Compound & Symmetry & Case & observed & Method & Volume [Å³ per atom] \\
\hline
rhombohedral Sb & R-3m & - & volume = 30.21 Å³/atom (299 K, diffraction) & PET-OMat-S (machine-learned potential) & 32.0 \\
Ga$_4$Sb$_3$P & P-43m & - & - & PBEsol & 26.2 \\
SnSi$_3$ (tin silicide) & P3m1 & - & - & SCAN & 23.3 \\
LaRuSi3 & I4mm & - & - & PET-MAD-S 1.6 (machine-learned potential) & 18.0 \\
thallium antimony telluride & R-3m & - & volume = 32.93 Å³/atom (diffraction) & rSCAN & 34.3 \\
YB6 & Pm-3m & - & - & PET-OMAD-S (machine-learned potential) & 9.7 \\
rock-salt CaTe & Fm-3m & at 1 GPa & CaTe (Fm-3m) at ambient pressure: volume = 31.93 Å³/atom (diffraction) & rev-vdW-DF2 & 31.1 \\
YGaN$_2$ (yttrium gallium nitride) & P-4m2 & -1% isotropic strain within the (001) plane & - & PBE & 14.8 \\
zinc-blende BP & F-43m & at 10 GPa & BP (F-43m) at ambient pressure: volume = 11.77 Å³/atom (diffraction) & PBEsol & 10.9 \\
D022 vanadium trialuminide & - & - & - & PBE & 14.8 \\
2H-silver gallium oxide & - & - & AgGaO2 (Pna21): volume = 13.59 Å³/atom (293 K, diffraction) & PBEsol & 11.9 \\
α-cristobalite SiO2 & P41212 & at 6 GPa & SiO2 (P41212) at ambient pressure: volume = 14.27 Å³/atom (diffraction) & PET-OMAD-S (machine-learned potential) & 11.4 \\